Simulation summary

* GaAu₂MgBa (space group #119): GGA-PBEsol volume per atom 23.3 Å³/atom
* SnCaSeO₆ (space group #149): SevenNet-l3i5 (machine-learned potential) softest optical mode frequency at q = 0 (negative if unstable) 121.5 cm^-1
* Ti3WNi2 (space group P4/mmm), on the lattice of Ti3WIr2: HISS near-Fermi-level density of states (DOS, window half-width ≈ 0.2 eV) 0.733 states/eV per atom
* orthorhombic platinum silicide (space group #62): r²SCAN softest optical mode frequency at q = 0 (negative if unstable) -28.73 cm^-1
* ordered Zr₀.₅Ti₁.₅Ta (space group #123): HSE calculated band gap 0.00 eV
* Ag₂YCaGe₂ (space group #164): GGA-PBEsol crystallographic density Dx 6.460 g/cm^3, mean distance to the closest neighbouring atom 2.759 Å, a-axis length 4.460 Å, lattice constant c 7.310 Å, average nearest-neighbor distance at the 3-coordinate Ag site 2.579 Å
* NbPt (space group Pmma), -0.8% uniaxial strain along [001]: SG4 volume per atom 15.8 Å³/atom
* ordered Sc₀.₅Al₀.₅N (space group #141), (110) plane strained biaxially by -1.5%: r²SCAN volume per atom 9.8 Å³/atom
* NbIrCo2 (space group P4/mmm), +1.6% biaxial strain in the (110) plane: PET-OMat-S (machine-learned potential) strain energy 10.20 meV/atom, average in-plane stress (tensile positive) 7.558 GPa
* Cd₂GeS₄ (space group #82): HLE17 direction-averaged hole mass mh (harmonic mean) 1.516 mₑ
* pyrochlore V₂Lu₂O₇, [110] axis strained uniaxially by +2.4%: HSE volume per atom 11.1 Å³/atom
* NiIr₂Ta (space group #123): r²SCAN softest optical mode frequency at q = 0 (negative if unstable) 116.6 cm^-1
* ordered Mg₀.₅Zn₀.₅O (space group #65), (001) plane strained biaxially by -0.75%: r2SCAN0 calculated lowest direct bandgap 4.799 eV [lab value: Mg0.5Zn0.5O (alloy, P63mc): band gap = 4.5 eV (film)]
* powellite (calcium molybdate), [110] axis strained uniaxially by +1.5%: r2SCAN0 calculated band gap 6.09 eV [lab value: unstrained CaMoO4 (I41/a): band gap = 3.87 eV (powder, optical band gap)]
* Y3Pt2CuAl3 (space group P-62m): TM (remark: doubtful: it includes the strain energy of another functional's geometry) formation energy per atom -0.83 eV atom⁻¹
* ZrSnNa₂S₄ (space group #10), at the lattice parameters of Na₂SnZrSe₄: mBJ calculated lowest direct bandgap 0.734 eV
* 33R-silicon carbide (space group #160): DD-r2SCANH calculated band gap 3.18 eV [lab value: band gap = 3.0 eV (33R, 4.2 K)]
* MoHfSe₄ (space group #12): HSE (remark: doubtful: it includes the strain energy of another functional's geometry) formation energy per atom -0.94 eV atom⁻¹
* fluorite-type CoSi2 (space group Fm-3m): DFT-LDA near-Fermi-level density of states (DOS, window half-width ≈ 0.2 eV) 0.335 states/eV per atom, average electron speed at the Fermi level 7.648 10⁵ m/s
* ScRbC₂S₅O (space group #1): GGA-PBEsol (remark: doubtful) average electron effective mass 1.28 mₑ
* Al₂ScF₉ (space group #164): DD-r2SCANH calculated band gap 13.94 eV
* ZnCdSi₂SbP₃ (space group #1), at 2 gigapascals: HSE softest optical mode frequency at q = 0 (negative if unstable) 69.55 cm^-1
* MgWRh2 (space group P4/mmm): r²SCAN (remark: without LO-TO splitting) top zone-centre optical mode 291 cm^-1
* BaAl2O4 (space group P6322): rigid-ion Morse (force field) volume per atom 14.8 Å³/atom [lab value: volume = 14.82 Å³/atom (diffraction)]
* Ga₃AlGeO₈ (space group #8): r2SCAN+rVV10 calculated lowest direct bandgap 3.477 eV
* RbLiMgS2 (space group I-4m2): r²SCAN mean phonon thermal conductivity κph at a temperature of 300 K 2.554 W m⁻¹ K⁻¹, κph(300 K) perpendicular to the c axis 3.346 W m⁻¹ K⁻¹, lattice thermal conductivity κL along c at 300 K 0.970 W m⁻¹ K⁻¹, direction-averaged lattice contribution to the thermal conductivity at 300 K with every element isotopically pure 2.632 W m⁻¹ K⁻¹
* tungsten telluride (WTe₂) (space group #187): r2SCAN+rVV10 volume per atom 26.5 Å³/atom
* RbGeAs (space group #156): GGA-PBEsol volume per atom 28.4 Å³/atom
* CrGe2 (space group P6222): r²SCAN (remark: doubtful) average electron effective mass 2.16 mₑ
* Al₅Mo (space group #182): GGA-PBEsol (remark: without LO-TO splitting) top zone-centre optical mode 410 cm^-1
* AlMn₂Mo (space group #225), (001) plane strained biaxially by -1.5%: MACE-MPA-0 (machine-learned potential) softest optical mode frequency at q = 0 (negative if unstable) 197.8 cm^-1
* GaIn₄P₄Sb (space group #44), at 6 gigapascals: DFT-LDA volume per atom 23.5 Å³/atom